Calculated properties

When orthorhombic Ga1 N4 Zr6 (Cmcm) is calculated with GGA-PBEsol, the volume is 14.0 Å³ per atom.
When rhombohedral Ag6 F12 Pd1 (R-3) is calculated with r²SCAN, the volume is 14.7 Å³ per atom.
We ran r2SCAN+rVV10 on tetragonal As4 Cd1 In2 Si1 (I-4) and found that its volume is 25.9 Å³ per atom.
When rhombohedral Li1 Lu1 S2 (R-3m) is calculated with r2SCAN+rVV10, the volume is 19.2 Å³ per atom.
When TiMoN2 (Pnma) is calculated with r²SCAN, the volume is 9.9 Å³ per atom.
When cubic Os1 Re1 V2 (Fm-3m) is calculated with r²SCAN, the volume is 13.7 Å³ per atom.
We ran r2SCAN+U on monoclinic Li2 Mn2 O12 P3 (P2_1/c) and found that its volume is 11.0 Å³ per atom.
We ran HSE on Cu2CdGeSeS3 (Pmn21) and found that its volume is 20.9 Å³ per atom.
When monoclinic silver diphosphide (P2_1/c) is calculated with r²SCAN, the volume is 18.9 Å³ per atom. When it is measured, the volume is 18.76 Å³/atom (diffraction).
We ran r2SCAN+U on orthorhombic Cr1 Mg1 O4 V1 (Imma) and found that its volume is 10.5 Å³ per atom.
When ScTiO (P4/nmm) is calculated with r2SCAN+rVV10, the volume is 13.2 Å³ per atom.
We ran r²SCAN on Nb4BeC2 (Cmcm) and found that its volume is 13.1 Å³ per atom.